DFT results

| Compound | Symmetry | System | measured | Theory | Remark | Result |
|---|---|---|---|---|---|---|
| chalcopyrite AIS | - | -1.5% biaxial strain in the (001) plane | unstrained AgInS2 (I-42d): volume 24.16 Å³/atom (diffraction) | GAM | - | average volume per atom 26.1 Å^3/atom |
| MoPd$_{3}$Zn$_{2}$ | P4/mmm | - | - | DFT-PBEsol | without LO-TO splitting | top zone-centre optical mode 221 cm⁻¹ |
| ZnInGa3 | Cm | - | - | DFT-PBEsol | - | ΔE$_{f}$ 0.02 eV per atom |
| BaGa4Al3 | P4/mmm | - | - | DFT-PBEsol | - | bulk modulus 58 GPa |